Calculated properties

MgZnSi2O6 [Cm], 1 + 1 superlattice / revPBE / formation energy -2.14 eV per atom
half-Heusler ZrNiGe [F-43m] / DFT (PBEsol) / formation energy -0.85 eV per atom
tungsten diselenide, two-dimensional crystal, bilayer, parallel stacking, Se over Se / PET-MAD-S 1.6+D3(BJ) (machine-learned potential) / binding energy of the two layers 0.309 J/m²
Janus SnSSe / PBEsol+D3(BJ) / volume 22.5 Å³ per atom
LaYSc₂O₆ [P-3m1], 1/1 superlattice / PW91 / electron effective mass 0.98 electron masses
Pt₂STe, two-dimensional crystal / RPBE (remark: doubtful) / work function 4.39 eV
PtNiSe₂, two-dimensional crystal / PBE+D3(BJ) / formation energy -0.05 eV per atom
NaAgCl₂ [Pmmm], 3/3 superlattice / DFT (PBEsol) / volume 21.0 Å³ per atom
antimony selenide, two-dimensional crystal, bilayer, 180° twist, Se on top of Se / PBE0@PBE / ionization energy 5.63 eV
GeBiSbTe₄, two-dimensional crystal, two monolayers stacked with a 180° twist, tellurium above deeper-lying tellurium / DFT (LDA) (remark: doubtful) / work function 5.39 eV
indium sulfide, two-dimensional crystal / r²SCAN+D3(BJ) / ionization energy 7.23 eV
SnS2, sheet, two layers, parallel, S over a deeper S / HSE06+D3(BJ) / calculated band gap 2.36 eV
FeCoPt₄Ni₂ [Pmmm], 2/2 superlattice / DFT (PBEsol) / formation energy -0.14 eV per atom
ScBiSe₂Te, two-dimensional crystal / PBE+D3(BJ) / calculated smallest direct gap 1.686 eV
Cs₄PdPtC₄ [P-3m1], 1/1 superlattice / DFT (LDA) / calculated band gap 1.43 eV
WRe₃ [P-6m2] / DFT (PBEsol) / density of states within about 0.4 eV of the Fermi level 0.964 states/eV per atom
InGaAl₂AsP₂Sb [Pm], 2/2 superlattice / DFT (LDA) (remark: doubtful: it includes the strain energy of another functional's geometry) / formation energy -0.29 eV per atom
GeSiO₄ [P2₁] / DFT (PBEsol) (remark: doubtful) / mean distance to the nearest neighbour 1.678 Å
CsVI3 [P63/mmc] / PBEsol0 / magnetic moment 0.60 μB per atom
Ga₃SbPAs [Pmm2], 1/1 superlattice / PET-OMat-S (machine-learned potential) / bulk modulus 57 GPa
C, sheet / hybrid DFT (HSE06) (remark: doubtful) / work function 4.31 eV
InGaAlAs₃ [Pm], 1/1 superlattice / revPBE / hole mass (harmonic mean over directions) 0.099 m_e
platinum diselenide, two-dimensional crystal, two monolayers in the same orientation, selenium above platinum / PBE+D3(BJ) / ionization energy 5.15 eV
cadmium chloride, two-dimensional crystal, 2L, θ = 180°, Cl atop Cd / r²SCAN+D3(BJ) / ionization energy 8.34 eV
InGaSe₂, two-dimensional crystal, bilayer, parallel stacking, Se over Se / HSEsol / calculated smallest direct gap 2.037 eV
NiV₂ [Fm-3m] / MACE-MPA-0 (machine-learned potential) / formation energy 0.45 eV per atom
wurtzite indium antimonide / DFT (r2SCAN) / volume 35.2 Å³ per atom; vs lab value: InSb (F-43m): volume 34.12 Å³/atom (diffraction)
GaAlAsP [Pc], 2/2 superlattice / GLLB-SC / hole mass (harmonic mean over directions) 0.301 m_e
Ti₂Ni₂SiGe [R3m], 1/1 superlattice / RPBE / electron effective mass 0.91 electron masses
Co2AgZn [C2/m] / DFT (LDA) / formation energy 0.23 eV per atom
indium monoselenide, two-dimensional crystal, bilayer, parallel stacking, Se over Se / PBE+D3(BJ) / ionization energy 5.73 eV
NbMoAs₂ [P2₁/m] / DFT (PBE) / density of states within about 0.4 eV of the Fermi level 0.567 states/eV per atom